diamond (C), (110)-plane biaxial strain: +1.2% by CAM-B3LYP → volume 5.7 Å³/atom; vs expt.: unstrained C (Fd-3m): volume = 5.67 Å³/atom (293 K, diffraction)
NaO3 (P21), -0.5% uniaxial deformation along [001] by vdW-DF-C09 → volume 13.1 Å³/atom; vs expt.: unstrained NaO3 (Imm2): volume = 13.33 Å³/atom (diffraction)
AlBiF6 (R-3), constrained to the BiGaF6 lattice by r2SCAN meta-GGA → mean distance to the nearest neighbour 1.873 Å, mean distance from the Al site to its 6 nearest neighbours 1.814 Å
CdI6Pb2 (P-31m), (0001)-plane biaxial strain: -1.5% by rVV10 → energy relative to the unstrained cell 1.847 meV/atom, mean in-plane stress, positive in tension -0.489 GPa
AuCaGaLa (F-43m) by DFT (PBEsol) → bulk modulus 60 GPa
ordered LaAu2Zn0.5Cd1.5 (C222) by DFT-LDA → calculated band gap 0.00 eV
CoIr3Sb4Se3Te (R3) by HSE06 hybrid DFT → volume 20.0 Å³/atom
CsF6LiZn (P312) by DFT (PBEsol) → lowest optical phonon at the zone centre (negative if imaginary) 61.24 cm⁻¹
Cu3Ge2Ir4 (P-3m1) by rVV10 → energy of formation 0.01 eV/atom
LaMgAsO (P4/nmm) by HSE06 hybrid DFT → lowest optical phonon at the zone centre (negative if imaginary) 54.36 cm⁻¹
CsCuPo (P4/nmm) by PBEsol0 → calculated band gap 1.52 eV
YAsO3 (R3m) by DFT (PBEsol) → mean electronic relative permittivity 3.474, long-wavelength refractive index (mean over directions) 1.864, birefringence (extraordinary less ordinary index) -0.088